crystal & space group & case & method & calculated VBM–CBM gap [eV] & experiment \\
\hline
HfSiO4 & C2 & at 4 GPa & HSE06@PBE & 6.90 & HfSiO4 (amorphous) at ambient pressure: band gap = 6.0 eV \\
GaAlAsSb & R3m & +1.6% biaxial strain parallel to (0001) & PBEsol & 0.16 & - \\
HgZnTe₂ (mercury zinc telluride) & P3m1 & under uniaxial strain of +1.5% in the [0001] direction, other dimensions fixed & PBE & 0.00 & - \\
YGaN2 & P-4m2 & +1.5% uniaxial strain along [001] & PBEsol & 0.34 & - \\
ScZnAlO₄ (scandium zinc aluminum oxide) & R3m & -3% biaxial strain parallel to (0001) & PBEsol & 3.14 & - \\
ScInN2 & Pmm2 & +1.5% biaxial strain in the (001) plane, other dimensions held & SCAN & 1.70 & - \\
wurtzite AlP & P63mc & - & HSE06 & 2.77 & AlP (zincblende, F-43m): band gap = 2.45 eV (298 K, indirect) \\
monoclinic ZrO₂ & P2₁/c & uniaxially strained by +1.2% along [100] & PBEsol & 3.56 & unstrained ZrO2 (P21/c): band gap = 5.5 eV \\
montroydite (HgO) & - & - & HSE06@PBE & 2.18 & band gap = 2.2 eV \\
Ga₃AlO₆ (gallium aluminum oxide) & Cm & uniaxially strained by +1% along [010] & HSE06@PBE & 4.49 & Al0.5Ga1.5O3 (alloy, monoclinic beta, C2/m): band gap = 5.15 eV (film, XPS energy loss onset) \\
Ag₄VO₄ (silver vanadium oxide) & I4̄ & +0.5% biaxial strain parallel to (100) & PBEsol & 0.00 & - \\
InF₃ (indium fluoride) & Pm3̄m & -1% biaxial strain parallel to (110) & GW (G0W0 from PBE) & 7.24 & unstrained InF3 (R-3c): band gap = 8.2 eV \\